Calculated properties

[MACE-MPA-0 (machine-learned potential)] C4Nb2TaTi (space group P4/mmm, No. 123): bulk modulus = 326 GPa
[DFT-r2SCAN] AlCu2Pt (space group I-4m2, No. 119): bulk modulus = 183 GPa
[PET-OMAD-S (machine-learned potential)] CrMo3 (space group Fm-3m, No. 225): bulk modulus = 256 GPa
[DFT-r2SCAN] body-centered cubic Na: bulk modulus = 8 GPa [observed: bulk modulus 6.8 GPa (300 K)]
[PET-OMAD-S (machine-learned potential)] AlCu3In2O6 (space group C2/m, No. 12): bulk modulus = 147 GPa
[DFT-r2SCAN] WMoIrCu (space group Pmm2): bulk modulus = 290 GPa
[DFT-PBEsol] AgRhRuTi (space group F-43m, No. 216): bulk modulus = 211 GPa
[PET-OMAD-S (machine-learned potential)] AgTi2 (space group I4/mmm, No. 139): bulk modulus = 104 GPa
[DFT-PBEsol] RuCuAl2 (space group P4/mmm): bulk modulus = 172 GPa
[PET-OMAD-S (machine-learned potential)] Heusler ScPd2In (space group Fm-3m): bulk modulus = 125 GPa
[PET-OMAD-S (machine-learned potential)] AlN2W (space group P3m1, No. 156): bulk modulus = 252 GPa
[PET-OMat-S (machine-learned potential)] AlCuIr2 (space group P3m1, No. 156): bulk modulus = 207 GPa
[rev-vdW-DF2] antiperovskite CInTi3 (space group Pm-3m, No. 221): bulk modulus = 152 GPa
[DFT-PBEsol] AsIn2N (space group P-4m2, No. 115): bulk modulus = 83 GPa
[PET-MAD-S 1.6 (machine-learned potential)] AlIrTiW (space group F-43m, No. 216): bulk modulus = 209 GPa
[PET-OMAD-S (machine-learned potential)] C2TaTi (space group P4/mmm, No. 123): bulk modulus = 271 GPa
[PET-OMat-S (machine-learned potential)] Cd2HgSSe2 (space group I-4m2): bulk modulus = 45 GPa
[DFT (LDA)] CsCl-type CaTl (space group Pm-3m, No. 221): bulk modulus = 43 GPa
[PET-MAD-S 1.6 (machine-learned potential)] Nb4Ru2CN (space group P-3m1): bulk modulus = 231 GPa
[DFT-PBEsol] SnGe (space group F-43m), -1.5% biaxial strain in the (001) plane: bulk modulus = 57 GPa
[DFT-PBEsol] rock-salt LaP (space group Fm-3m, No. 225): bulk modulus = 78 GPa [observed: bulk modulus 67 GPa]
[DFT-PBEsol] ordered Sc0.5Al0.5N (space group P4/mmm, No. 123), uniaxial strain ε = +2.4% along [110]: bulk modulus = 214 GPa
[DFT-PBEsol] Al3AsP2 (space group I-4m2, No. 119): bulk modulus = 82 GPa
[DFT-PBEsol] Ga2PAs (space group P-4m2): bulk modulus = 77 GPa
[DFT-PBEsol] As2BGa (space group R3m, No. 160), -0.75% (0001) biaxial strain: bulk modulus = 97 GPa
[DFT-PBEsol] NWZr (space group P3m1, No. 156): bulk modulus = 247 GPa
[DFT-PBEsol] α-GeTe, +3% (11-20) biaxial strain: bulk modulus = 33 GPa [observed: unstrained GeTe (R3m): bulk modulus 49.9 GPa]
[DFT-PBEsol] InN, +1.5% (0001) biaxial strain: bulk modulus = 125 GPa [observed: unstrained InN (P63mc): bulk modulus 125.5 GPa (powder, x-ray diffraction in a diamond-anvil cell)]
[DFT-PBEsol] B19 AuCd (space group Pmma, No. 51): bulk modulus = 118 GPa
[DFT-PBEsol] half-Heusler FeNbSb: bulk modulus = 184 GPa
[DFT-PBEsol] Mg8PbSi3 (space group Pm-3m): bulk modulus = 52 GPa
[DFT-PBEsol] CuRu3 (space group P-6m2, No. 187): bulk modulus = 278 GPa